When Li2MgTa2O7 (I4/mmm) is calculated with GGA-PBEsol (remark: without LO-TO splitting), the highest zone-center phonon frequency is 854 cm⁻¹. When orthorhombic NbTaO5 (Pmn21) ((001) biaxial strain, ε_∥ = +3%, ε_⊥ = 0) is calculated with GGA-PBEsol, the hole mass (harmonic mean over directions) is 2.137 m_e, the energy relative to the unstrained cell is 28.78 meV/atom and the mean in-plane stress, positive in tension is 9.887 GPa. We ran PET-OMAD-S (machine-learned potential) on chalcopyrite silver aluminum telluride (-1.5% [100] uniaxial strain) and found that its volume is 29.9 Å³ per atom. When unstrained AgAlTe2 (I-42d) is measured, the volume is 29.31 Å³/atom (diffraction). When orthorhombic Sn2CuCo5 (Pmm2) is calculated with GGA-PBEsol, the formation energy is 0.07 eV per atom. We ran LDA on tetragonal Cs3HI2 (P4/mmm) and found that its formation energy is -1.21 eV per atom. When monoclinic ordered Mg0.25Zn0.75O (Cm) (uniaxial ε_[001] = +1%, ε_⊥ = 0) is calculated with GGA-PBEsol, the calculated band gap is 1.20 eV. In the lab, Mg0.25Zn0.75O (alloy, P63mc) shows a band gap of 3.83 eV (film, optical absorption). When cubic SnZrBa2O6 (Fm-3m) is calculated with HSEsol, the calculated band gap is 5.89 eV. When BaZr0.5Sn0.5O3 (alloy, Pm-3m) is measured, the band gap is 4.2 eV (UV-vis diffuse reflectance at room temperature). When rhombohedral AuK5CSe (R3m) is calculated with SevenNet-0 (machine-learned potential), the elastic constant C11 is 16.81 GPa, the elastic constant C12 is 7.29 GPa, the elastic constant C13 is 1.45 GPa, the elastic constant C33 is 10.24 GPa and the elastic constant C44 is 0.00 GPa. When CsPbI2Br (Pmmm) (started as Pmmm) is calculated with revPBE+D3(BJ), the volume is 45.5 Å³ per atom. When CsPbI2Br (P21/m) is measured, the volume is 48.16 Å³/atom (295 K, diffraction). We ran GGA-PBEsol on cubic germanium selenide and found that its volume is 21.5 Å³ per atom. Measurements on GeSe (Pnma) find a volume of 22.91 Å³/atom (diffraction). We ran GGA-PBEsol on Mg3Ag13 (P4mm) (-1% biaxial strain in the (001) plane) and found that its strain normal to the (001) plane is 1.211 %. We ran WC+SOC on a 2D sheet of SnZrSe4 (using the ZrSnS4 cell parameters) and found that its calculated band gap is 0.00 eV. When PtRh2Ni3Al6 (Pmm2) (+1.5% biaxial strain in the (100) plane) is calculated with GGA-PBEsol, the longest distance from Rh to its first shell of neighbours is 3.095 Å and the strain normal to the (100) plane is -1.633 %. When Pd3TeO6 (R3) is calculated with GGA-PBEsol (remark: doubtful: the cell is unstable against strain in DFT), the elastic constant C11 is 194.4 GPa, the elastic constant C12 is 174.9 GPa, the elastic constant C13 is 147.0 GPa, the elastic constant C33 is 154.6 GPa and the elastic constant C44 is -19.03 GPa. When tetragonal MgLiAg4La2 (P4/mmm) is calculated with revPBE, the density of states within about 0.2 eV of the Fermi level is 0.770 states/eV per atom. When monoclinic Ni5Ge3 (C2/c) (+1% [001] uniaxial strain) is calculated with GGA-PBEsol, the longest distance from Ni to its first shell of neighbours is 2.840 Å and the mean transverse strain is -0.312 %. We ran PET-OMat-S (machine-learned potential) on trigonal Cu3MgO4 (P3m1) and found that its elastic constant C44 is 21.69 GPa. When SnSi7C8 (P3m1) (+6.75% shear strain between [11-20] and [0001]) is calculated with GGA-PBE, the mean electron effective mass is 0.45 electron masses. We ran GW (G0W0@PBEsol) on rhombohedral Sb2SeTe2 (R3m) and found that its calculated smallest direct gap is 0.210 eV. Measurements on Sb2SeTe2 (R-3m) find a band gap of 0.34 eV (296 K, optical transmission). When LiGaO2 (P4mm) is calculated with PBE+D3(BJ) (remark: doubtful), the volume is 12.8 Å³ per atom. In experiments on LiGaO2 (Pna21), the volume is 10.75 Å³/atom (diffraction). We ran r²SCAN on rhombohedral AlGa5P2As4 (R3) (at 2 GPa) and found that its calculated band gap is 1.45 eV. When trigonal ZnPbSSe (P3m1) (at 2 GPa) is calculated with GGA-PBE, the calculated band gap is 0.73 eV. We ran GGA-PBE on cubic NaS (sodium disulfide) (F-43m) and found that its density of states within about 0.2 eV of the Fermi level is 3.017 states/eV per atom, its mean Fermi velocity is 1.164 10⁵ m/s and its energy relative to the P-62m structure is 745.9 meV/atom. We ran r²SCAN on orthorhombic GaMnB3O7 (Cmme) and found that its largest spin moment on one atom is 4.640 μB.